Calculated properties

crystal; symmetry; case; measured; method; calculated band gap [eV]
β-salt of tartar; -; -; -; HSE06@PBE; 5.87
rhombohedral potassium lutetium sulfide; R-3m, rhombohedral; -3% biaxial strain parallel to (10-10); KLuS2 (R-3m): optical gap 4.03 eV (at room temperature, by photoluminescence excitation, on Eu-doped single-crystalline platelets); HSE06@PBE; 3.17
tetragonal MgSe2Zn; P-4m2, tetragonal; +0.5% biaxial strain parallel to (100); -; HSE06@PBE; 2.60
cubic GaIn3P4; P-43m, cubic; -; In0.75Ga0.25P (P63mc): band gap 1.6 eV (nanostructure, 10 K, photoluminescence assigned to band-to-band emission); HSE06; 1.70